We ran PBE+D3(BJ) on a two-dimensional crystal of BiSbS$_{3}$ (bilayer, 180° twist, S on top of Bi) and found that its theoretical lowest direct bandgap is 0.673 eV.
We ran PBE on Cd$_{2}$ZnMgSe$_{4}$ in Pm (m/n superlattice, m = 1, n = 1) and found that its average electron effective mass is 0.10 m_0.
When wurtzite cadmium selenide in P6$_{3}$mc is calculated with PET-OMAD-S+D3(BJ) (machine-learned potential), the volume per atom is 27 Å³ per atom. Experiment gives it a volume of 28.05 Å³/atom (diffraction).
When Fe2PdNi in P4/mmm is calculated with LDA (remark: doubtful: it includes the strain energy of another functional's geometry), the enthalpy of formation is 0.0 eV/atom.
When a two-dimensional crystal of GaInSe$_{2}$ is calculated with PBE+D3 (remark: doubtful), the E$_{vac}$ − E$_{CBM}$ is 4.2 eV.
We ran PBEsol on strontium sulfite in P2$_{1}$/m and found that its enthalpy of formation is -2.3 eV/atom. Experimentally, SrSO3 (phase not stated) has a formation enthalpy of -1177 kJ/mol (298 K).
When a two-dimensional crystal of molybdenum ditelluride (parallel-stacked bilayer, Te on top of Te) is calculated with HSE06, the theoretical bandgap is 1.6 eV.
We ran revPBE+D3(BJ) on a sheet of InS (two layers, turned 180°, S over a hollow) and found that its adhesion energy between the two layers is 0.461 J m⁻².
We ran PBE+D3(BJ) on TiHfSe$_{2}$TeS in P3m1 (m/n superlattice, m = 2, n = 2) and found that its enthalpy of formation is -1.2 eV/atom.
We ran PBE+D4 on a two-dimensional crystal of bismuth(III) selenide (parallel-stacked bilayer, Se on top of Se) and found that its E$_{vac}$ − E$_{CBM}$ is 5.0 eV.
We ran WC on Nb$_{2}$Ta$_{2}$TiHfC$_{6}$ in P3m1 (m/n superlattice, m = 1, n = 1) and found that its mean density of states in a window of roughly ±0.4 eV centred on E$_{F}$ is 0.306 states/eV per atom.
We ran LDA on a two-dimensional crystal of Sb$_{2}$Se$_{2}$Te (parallel-stacked bilayer, Se on top of Se) and found that its theoretical bandgap is 0.3 eV.